Crystal & Symmetry & Case & Method & Remark & Result & experiment \\
\hline
ordered Al$_{0.4}$Sc$_{0.6}$N & #12 & - & MACE-MPA-0 (machine-learned potential) & - & lowest Γ-point phonon frequency excluding acoustic modes (imaginary reported as negative) 115.5 1/cm & - \\
Cd3 Mg3 S5 Se1 & #156 & - & SevenNet-l3i5 (machine-learned potential) & - & elastic stiffness constant C$_{44}$ 14.34 GPa & - \\
CuAl2-type CrSb2 & I4/mcm & spins alternating (110) planes & DFT-PBE & - & magnetic moment per atom 0.00 μB/atom & CrSb2 (I4/mcm): saturation moment per atom = 0.4 μB (saturation moment) \\
pyrite-type ruthenium ditelluride & - & - & PET-OMat-S (machine-learned potential) & - & G$_{VRH}$ 75.41 GPa; polycrystalline Young's modulus (Hill) 184.9 GPa; elastic stiffness constant C$_{11}$ 237.3 GPa; elastic stiffness constant C$_{12}$ 50.17 GPa; elastic stiffness constant C$_{44}$ 65.26 GPa; polycrystalline Poisson's ratio ν (Hill average) 0.226 & - \\
Sc2AgAl & F-43m & - & AM05 & - & near-Fermi-level density of states (DOS, window half-width ≈ 0.2 eV) 1.377 states/eV per atom; avg. Fermi velocity v$_{F}$ 1.548 10⁵ m/s & - \\
Al1 C2 V1 & #160 & - & AM05 & doubtful: it includes the strain energy of another functional's geometry & E$_{f}$ 0.23 eV atom⁻¹ & - \\
Hg1 S1 Se1 Zn1 & #160 & - & LAK & - & average volume per atom 25.5 Å3/atom & - \\
wurtzite cadmium(II) sulfide & - & +1.5% biaxial strain in the (0001) plane, other dimensions held & DFT-PBE & doubtful & static dielectric constant ε$_{0}$ 10.7 & unstrained CdS (P63mc): static permittivity = 9.53 (compressional-mode transducer orientation) \\
Ge3 K1 P3 & #26 & +1.2% biaxial strain in the (001) plane & DFT (LDA) & - & largest Ge–ligand distance in the first coordination shell 2.513 Å; lattice strain Δd/d$_{0}$ of the (001) planes -0.981 % & - \\
β-quartz silicon dioxide & - & - & PBE+D3(BJ) & doubtful: it includes the strain energy of another functional's geometry & E$_{f}$ -2.82 eV atom⁻¹ & SiO2 (phase not stated): formation enthalpy = -909 kJ/mol (from combustion enthalpy of the element) \\
Cu1 Mg1 & #221 & - & optB88-vdW & - & average volume per atom 15.5 Å3/atom & - \\
Al1 Ga1 In4 Sb6 & #156 & -0.8% biaxial strain in the (0001) plane & DFT (LDA) & - & calculated band-gap energy 0.00 eV & - \\
B1 Ga2 P3 & #44 & at 20 GPa & PBE+D4 & - & m$_{e}$* 0.31 m_0 & - \\
Co1 Fe1 Se2 & #115 & - & rev-vdW-DF2 & - & ρ 6.325 g/cm^3; mean nearest-neighbour (NN) spacing 2.297 Å; unit cell dimension a 3.646 Å; unit-cell parameter c 5.386 Å; mean distance between the cobalt site and the 8 closest atoms 2.437 Å & - \\
Ga7P5As2 & R3m & +1.5% biaxial strain in the (10-10) plane & DFT-PBE & - & calculated band-gap energy 0.71 eV & - \\
Al1 Ga3 In2 N6 & #8 & - & DFT-PBE & - & calculated band-gap energy 0.99 eV & - \\
O6 Pb2 Sn1 Zr1 & #225 & - & DFT-r2SCAN & - & m$_{e}$* 0.30 m_0 & - \\
As1 Br1 Nb1 & #156 & - & rev-vdW-DF2 & - & average volume per atom 22.6 Å3/atom & - \\
vanadia (V$_{2}$O$_{5}$) & #65 & - & DFT-PBE & - & average volume per atom 11.7 Å3/atom & V2O5 (Pmmn): volume = 12.65 Å³/atom (diffraction) \\
B3 Ga1 N4 & #12 & - & r2SCAN+D3(BJ) & - & calculated band-gap energy 1.91 eV & - \\
Cl2 La2 P2 Sr1 & #9 & -0.5% biaxial strain in the (001) plane & HSE06@PBE & - & calculated direct band gap 1.910 eV & - \\
Heusler TiAlRu2 & Fm-3m & - & DFT-r2SCAN & without LO-TO splitting & highest optical phonon frequency at Γ 330 1/cm & - \\
C1 N1 Nb1 Zr1 & #160 & +2% uniaxial strain along [11-20] & DFT-PBEsol & - & unit cell dimension a 3.191 Å; unit-cell parameter c 15.58 Å; ρ 7.531 g/cm^3; mean nearest-neighbour (NN) spacing 2.229 Å; minimum first-shell coordination distance d$_{min}$ of Nb 2.202 Å; largest Nb–ligand distance in the first coordination shell 2.269 Å & - \\
Mo1 S1 Se1 & #164 & -4.5% biaxial strain in the (0001) plane & GLLB-SC & - & calculated direct band gap 1.876 eV & - \\